Computed values

- HfSn3Te4 (I4mm): r2SCAN+rVV10 mean atomic volume 30.5 A^3/atom
- orthorhombic ordered Mg0.2Hg0.8S0.6Se0.4 (F222): HSE mean atomic volume 26.8 A^3/atom
- tetragonal Ti3WFe2 (P4/mmm): r²SCAN mean atomic volume 13.9 A^3/atom
- orthorhombic HfCoAl2 (Cmcm): GGA-PBEsol mean atomic volume 15.1 A^3/atom
- tetragonal TiNi6Al (P4/mmm): PET-OMat-S (machine-learned potential) mean atomic volume 11.4 A^3/atom
- UPt3 (P63/mmc): DFT-LDA mean atomic volume 16.9 A^3/atom; vs measured: volume = 17.62 Å³/atom (diffraction)
- monoclinic Nb2Mo3Se10 (Cm): r2SCAN+D3(BJ) mean atomic volume 20.9 A^3/atom
- rhombohedral La3Pd2Ag (R-3c): GGA-PBEsol mean atomic volume 27.4 A^3/atom
- 3C-germanium carbide: PET-OMAD-S (machine-learned potential) mean atomic volume 11.9 A^3/atom
- hexagonal Sc3IrRh2Sn3 (P-62m): PET-OMAD-S (machine-learned potential) mean atomic volume 18.4 A^3/atom
- tetragonal Cu4MnSe4 (I-42m): r²SCAN mean atomic volume 19.4 A^3/atom
- tetragonal Fe2IrAl3 (P4/mmm): r²SCAN mean atomic volume 12.2 A^3/atom
- tetragonal V4WRu (P4/mmm): GGA-PBEsol mean atomic volume 13.4 A^3/atom
- cubic UPt5 (F-43m): GGA-PBEsol mean atomic volume 16.8 A^3/atom
- Li2CdSiSe4 (I-42m): SCAN mean atomic volume 23.8 A^3/atom
- Ga3AlP3As (Pmm2): HSE mean atomic volume 21.0 A^3/atom
- HfNi2As2 (P-3m1): r²SCAN mean atomic volume 15.8 A^3/atom
- triclinic CaMgHg2As2 (P1): r²SCAN mean atomic volume 24.8 A^3/atom
- tetragonal Pt2Ni3Al5 (P4/mmm): PET-OMAD-S (machine-learned potential) mean atomic volume 12.8 A^3/atom
- orthorhombic Zr3AuC (Cmcm): r²SCAN mean atomic volume 18.1 A^3/atom
- tetragonal Cs2SbOF5 (I4mm): HSE mean atomic volume 22.9 A^3/atom
- orthorhombic MnFeCo4Ni4 (Pmm2): GGA-PBEsol (remark: doubtful) mean atomic volume 10.4 A^3/atom
- AgAuSn2Sb2 (P-4m2): r²SCAN mean atomic volume 26.3 A^3/atom
- triclinic SrCuO4 (P-1): HSE mean atomic volume 13.2 A^3/atom
- TaNbRu3 (Cmcm): GGA-PBEsol mean atomic volume 15.3 A^3/atom
- tetragonal La2Rh2Pd (P4/mbm): PET-MAD-S 1.6 (machine-learned potential) mean atomic volume 21.3 A^3/atom
- tetragonal TiTaCu (P4/nmm): GGA-PBEsol mean atomic volume 15.1 A^3/atom
- monoclinic PdV2S2Se4 (C2/m): r2SCAN+rVV10 mean atomic volume 19.3 A^3/atom
- LaScC (Pmmn): r²SCAN mean atomic volume 23.3 A^3/atom
- Cs2K2SnGeF12 (C2): SevenNet-l3i5 (machine-learned potential) mean atomic volume 23.1 A^3/atom
- monoclinic Cs2Tl3I5 (C2/m): PET-MAD-S 1.6+D3(BJ) (machine-learned potential) mean atomic volume 48.0 A^3/atom
- TiSnS4 (Imma): r²SCAN mean atomic volume 21.9 A^3/atom